With HISS, we obtain for chalcopyrite SnCdAs2 a calculated band gap of 0.63 eV. When SnCdAs2 (I-42d) is measured, the band gap is 0.26 eV.
With DFT-r2SCAN, we obtain for Ga2InSc2N5 (I4mm) (lattice parameters set to Sc2InAl2N5 values) a calculated band gap of 1.09 eV.
Calculations on Zn3MgS2Se2 (R3m) (-1% uniaxial strain parallel to [0001]) with M06-HF yield a calculated band gap of 7.80 eV.
With AM05, we obtain for In2NP (P3m1) (under biaxial strain of +1.5% in the (0001) plane) a calculated band gap of 0.00 eV.
With DFT-HSE06, we obtain for GaAlN2 (Cm) a calculated band gap of 4.29 eV.
Calculations on HfZrS4 (C2/m) (-3% uniaxial strain along [010]) with r2SCAN+D3(BJ) yield a calculated band gap of 0.94 eV.
Calculations on ZnAsS3 (C2/m) with DFT (LDA) yield a calculated band gap of 1.13 eV.
With DFT-HSE06, we obtain for Zn3MgS4 (P-4m2) a calculated band gap of 3.59 eV. When Zn0.75Mg0.25S (alloy, P63mc) is measured, the band gap is 3.95 eV (film, 300 K, optical transmission).